Calculated properties

1. Mn7Ga2O6 (space group C2/m): HSE magnetization M 1.97 μB per atom
2. TiCuB (space group P-3m1, No. 164): r²SCAN unit-cell edge length a 2.986 Å, cell parameter along the c axis 8.992 Å, D_calc 5.847 g/cm3, average nearest-neighbor distance ⟨dNN⟩ 2.173 Å, d_min(Cu–any atom) 2.466 Å
3. Ta3WB4 (space group P-1, No. 2): GGA-PBEsol E_f -0.77 eV per atom
4. Ru2Ir9Co (space group P4/mmm), +2.4% biaxial strain in the (001) plane: MS1 (remark: doubtful) maximum site-projected spin moment 1.816 Bohr magnetons
5. Ba3SiAlSn2 (space group Imm2, No. 44), same cell size and shape as Ba3GaAlSn2: GGA-PBEsol theoretical bandgap 0.00 eV
6. V2MoO6 (space group P-31m): MACE-MPA-0 (machine-learned potential) lowest ω_opt(Γ) (< 0 if imaginary) 96.97 1/cm
7. SeOI2 (space group P21/m, No. 11), same cell size and shape as SOI2: rev-vdW-DF2 bulk modulus 16 GPa
8. La3Pt2CuIn3 (space group P-62m, No. 189), under +1.5% shear between [0001] and [1-100]: SevenNet-l3i5 (machine-learned potential) E_strained − E_unstrained 0.380 meV atom⁻¹, τ 0.334 GPa
9. ZrMnZn3Hg (space group R3m, No. 160), uniaxially strained by +2.4% along [0001]: GGA-PBEsol mean ε_trans -0.551 %
10. UPSe (space group P4/nmm, No. 129): HSE magnetization M 0.73 μB per atom; vs experiment: UPSe (I4/mmm): saturation moment per atom 0.3433 μB (5 K, spontaneous moment from easy-axis magnetisation)
11. CaPb2Te3 (space group Immm, No. 71), same cell size and shape as CaSn2Te3: r²SCAN bulk modulus 51 GPa
12. CeSi2 (cerium disilicide) (space group I41/amd, No. 141): PBEsol+U DOS near EF (about ±0.2 eV) 1.593 states/eV per atom